Computed values

With HSE06@PBE, we obtain for AgLi3H8N4 in No. 82 ((001) plane strained biaxially by -3%) a theoretical smallest valence-to-conduction band gap at the same k-point of 3.591 eV.
With SevenNet-l3i5+D3(BJ) (machine-learned potential), we obtain for Cs2GeCl3I3 in No. 160 an elastic stiffness constant C44 of 4.14 GPa.
With EAM (force field), we obtain for CoNi3 in Cmmm an atomic volume of 11 Å³ per atom.
Calculations on CrVO4 in No. 109 (applied [100]–[001] shear of +1.5%) with DFT-PBE yield a mean distance to the closest neighbouring atom of 1.857 Å, a minimum first-shell distance around V of 1.785 Å and a distance from vanadium to the furthest atom in its first coordination sphere of 2.127 Å.
With vdW-DF-cx, we obtain for LaAlGe in No. 109 a near-Fermi-level density of states (DOS, window half-width ≈ 0.2 eV) of 0.185 states/eV per atom.
With PBE+D3, we obtain for Cd4Zn2Se3Te3 in Cm an electron band mass of 0.06 m_0.
Calculations on wurtzite HgS in P63mc (started as wurtzite) with DFT-r2SCAN yield an arithmetic mean of the Voigt and Reuss shear moduli of 14.60 GPa, a Hill-averaged Young's modulus of 40.42 GPa, an elastic stiffness constant C11 of 78.84 GPa, an elastic stiffness constant C12 of 51.38 GPa, an elastic stiffness constant C13 of 42.85 GPa and an elastic stiffness constant C33 of 90.10 GPa.
Calculations on rocksalt MgTe with DFT-PBEsol yield a density ρ of 4.896 g cm⁻³, a mean distance to the closest neighbouring atom of 2.953 Å, a lattice constant a of 5.907 Å and a smallest separation between any magnesium atom and another atom of 2.953 Å. As measured, MgTe (wurtzite, P63mc) has a density of 3.85 g/cm³.
With r²SCAN+rVV10, we obtain for LaAuAl3 in No. 107 (6 GPa) an atomic volume of 20 Å³ per atom.
Calculations on ordered HgSe0.8Te0.2 in No. 119 (under uniaxial strain of +0.5% in the [100] direction) with optB88-vdW yield an atomic volume of 32 Å³ per atom.
With GFN1-xTB (tight binding), we obtain for an isolated sheet of ZrSSe an average in-plane Young's modulus Y_2D of 45.19 N/m.
With PET-OMat-S (machine-learned potential), we obtain for ZrTa5C6 in No. 164 a formation energy per atom of -0.7 eV atom⁻¹.
With LDA (VWN), we obtain for CoPtPdRu in No. 47 (in the unit cell of CoPtPdNi) a near-Fermi-level density of states (DOS, window half-width ≈ 0.2 eV) of 1.639 states/eV per atom, an average Fermi velocity of 3.028 10⁵ m/s, a spin polarization P close to the Fermi level of -13.66 % and a largest local spin magnetic moment μ_spin of 1.327 Bohr magnetons.
Calculations on ordered Ga0.5In0.5As0.5Sb0.5 in No. 25 with r²SCAN+D3(BJ) (remark: doubtful: it includes the strain energy of another functional's geometry) yield a formation energy per atom of -0.3 eV atom⁻¹.
With DFT-PBEsol, we obtain for MnFePd6 in No. 123 ((001) plane strained biaxially by +0.75%) a near-Fermi-level density of states (DOS, window half-width ≈ 0.2 eV) of 0.716 states/eV per atom, a spin polarization P close to the Fermi level of -15.69 %, a largest local spin magnetic moment μ_spin of 3.808 Bohr magnetons, a strain energy of 0.997 meV atom⁻¹ and a ⟨σ_∥⟩ (tension positive) of 1.523 GPa.
With DFT (LDA), we obtain for Co2HfSi2 in No. 139 (under uniaxial strain of +2.4% in the [001] direction) an atomic volume of 13 Å³ per atom.
With HSE06@PBE, we obtain for Ba2ZrSnO6 in P4/mmm a theoretical smallest valence-to-conduction band gap at the same k-point of 4.287 eV. Experimentally, BaZr0.5Sn0.5O3 (alloy, Pm-3m) has a band gap of 4.2 eV (UV-vis diffuse reflectance at room temperature).
Calculations on ScAlN2 in R-3m (R-3m order with 12% unlike pairs) with PET-OMat-S (machine-learned potential) yield a formation energy per atom of -1.5 eV atom⁻¹.
Calculations on stishovite (SiO2) with PET-OMat-S (machine-learned potential) yield an elastic stiffness constant C44 of 228.8 GPa, a Hill-averaged Poisson ratio of 0.204, a speed of sound (longitudinal, polycrystalline) of 11.30 km/s, a shear sound speed (polycrystalline) of 6.892 km/s and a θ_D from the mean sound velocity of 1131 K. Measurements on it find a C44 of 252 GPa (stishovite (rutile structure), 298 K), a Poisson's ratio of 0.217 (single crystal, Hill average of measured single-crystal constants), a longitudinal speed of sound of 11.78 km/s (stishovite, polycrystal, 298 K, ultrasonic interferometry), a transverse speed of sound of 7.174 km/s (polycrystal, ultrasonic) and a Debye temperature of 1183 K (single crystal, from elastic constants, mean sound speed from measured single-crystal elastic constants).
Calculations on Ta2WS6 in No. 8 with PW91 yield a near-Fermi-level density of states (DOS, window half-width ≈ 0.2 eV) of 0.535 states/eV per atom.
With DFT-PBEsol, we obtain for CdSnSb2 in No. 160 a density ρ of 5.732 g cm⁻³, a mean distance to the closest neighbouring atom of 2.783 Å, a lattice constant a of 4.622 Å, a unit-cell parameter c of 22.29 Å and an average distance from the Sb site to its 4 nearest neighbors of 2.827 Å.
With rev-vdW-DF2, we obtain for ordered W0.5Mo0.5SbCl in No. 187 a near-Fermi-level density of states (DOS, window half-width ≈ 0.2 eV) of 0.865 states/eV per atom.
With PET-OMAD-S (machine-learned potential), we obtain for TaVO5 in No. 8 (under uniaxial strain of +3% in the [100] direction) a strain energy of 6.464 meV atom⁻¹ and a uniaxial stress (tension positive) of 5.527 GPa.
With DFT-r2SCAN, we obtain for ordered Na1.5Li0.5ZnS2 in No. 44 (under uniaxial strain of +0.8% in the [100] direction) a distance from lithium to the furthest atom in its first coordination sphere of 2.341 Å.
With DFT-PBE, we obtain for Hf5Al2C3 in No. 166 ((0001) plane strained biaxially by +0.5%) an atomic volume of 16 Å³ per atom.
With DFT-PBEsol, we obtain for Ti5NbN6 in No. 12 ((001) plane strained biaxially by +1.5%) an atomic volume of 10 Å³ per atom.
Calculations on wurtzite BN (4 GPa) with DFT (LDA) yield a frequency of the lowest Γ-point optical mode (negative values denote imaginary frequencies) of 475.6 cm-1, a mean high-frequency relative permittivity of 4.565, a n_∞ (orientational average) of 2.136 and a Δn (n_e − n_o) of 0.037. Experiment gives BN (4-coordinated) at ambient pressure a refractive index of 2.117 (at 589 nm). Experiment gives BN (hexagonal layered (hBN), P63/mmc) at ambient pressure a size of the birefringence of 0.9 (single crystal, at 250 nm, optically negative, imaging spectroscopic ellipsometry). Experiment gives BN (phase not stated) at ambient pressure an electronic permittivity of 4.5 (optical dielectric constant).
Calculations on In3Al3P3Sb2As in Pmm2 with DFT-PBE yield a theoretical band-gap energy of 0.0 eV.
With PBE+U, we obtain for K4MgMn3F12 in No. 229 a magnetic moment of 0.2 μB per atom.
With DFT-PBE, we obtain for TaWRh6 in P4/mmm (on the lattice of TaWCo6) a theoretical band-gap energy of 0.0 eV.
Calculations on ordered Cd0.75Hg0.25S in No. 156 with PBE0@PBE yield a theoretical smallest valence-to-conduction band gap at the same k-point of 2.179 eV.
Calculations on ordered WSe0.5Te1.5 in No. 156 (P3m1 site ordering, fraction of unlike pairs = 7%) with rev-vdW-DF2 yield an atomic volume of 24 Å³ per atom.